With r2SCAN meta-GGA, we obtain for MgZnGe2O6 (space group C2/c, monoclinic) (remark: doubtful) a reciprocal of the direction-averaged inverse hole effective mass of 2.446 m_0.

With HSE06 hybrid DFT, we obtain for AgAu5Sn2 (space group I4/mmm, tetragonal) a density of states N(E) averaged over approximately E_F ± 0.2 eV of 0.319 states/eV per atom.

With HSE06 hybrid DFT, we obtain for CaGaGeH (space group P3m1, trigonal) a cell volume per atom of 17.7 Å^3/atom. Experiment gives it a volume of 17.90 Å³/atom (diffraction).

With BEEF-vdW, we obtain for Pt2SSe3 (space group P-3m1, trigonal) (remark: doubtful: it relaxed to a cell whose proportions differ from the given one's by over 8%) a formation enthalpy of -0.35 eV per atom.

With SCAN, we obtain for TiIrHgAl (space group F-43m, cubic) a cell volume per atom of 15.7 Å^3/atom.

Calculations on CdInPS (space group R3m, rhombohedral) with DFT (PBEsol) yield a calculated minimum direct band gap of 0.656 eV.

With r2SCAN meta-GGA, we obtain for Si (space group P2_1/m, monoclinic) (at a pressure of 4 GPa) (remark: without LO-TO splitting) a highest optical phonon frequency at Γ of 578 cm-1. Experiment gives Si (Fd-3m) at ambient pressure a highest zone-centre phonon of 520 cm⁻¹ (Raman scattering).

With r2SCAN meta-GGA, we obtain for Na2ZnO2 (space group I4/mmm, tetragonal) an electron band mass of 0.53 m_0.

With r2SCAN meta-GGA, we obtain for HfZrZnGa (space group I-4m2) (remark: without LO-TO splitting) a highest optical phonon frequency at Γ of 207 cm-1.

Calculations on CSi3 (space group P-4m2, tetragonal) with r2SCAN meta-GGA yield a density of states N(E) averaged over approximately E_F ± 0.2 eV of 0.082 states/eV per atom.

With r2SCAN meta-GGA, we obtain for Y4As3S (space group Cmmm, orthorhombic) a density of states N(E) averaged over approximately E_F ± 0.4 eV of 0.214 states/eV per atom and a maximum zone-centre phonon frequency ω_max of the modelled cell of 241.0 cm-1.

Calculations on Sc4Sb3Se (space group Cmmm, orthorhombic) with r2SCAN meta-GGA yield a formation enthalpy of -1.31 eV per atom.

With HSE06 hybrid DFT, we obtain for Ag2Zn2TeO6 (space group C2/m, monoclinic) (at a pressure of 4 GPa) a calculated minimum direct band gap of 2.215 eV.

With HSE06 hybrid DFT, we obtain for TiSi3O8 (space group P2/m, monoclinic) a calculated bandgap energy of 2.81 eV.

Calculations on CdHgSeTe (space group R3m, rhombohedral) (+3% (0001) biaxial strain) with SevenNet-l3i5+D3(BJ) (machine-learned potential) yield a cell volume per atom of 33.1 Å^3/atom.

Calculations on AlPbO3 (space group P-31m, trigonal) with GW (G0W0@HSE06) yield a calculated minimum direct band gap of 1.658 eV.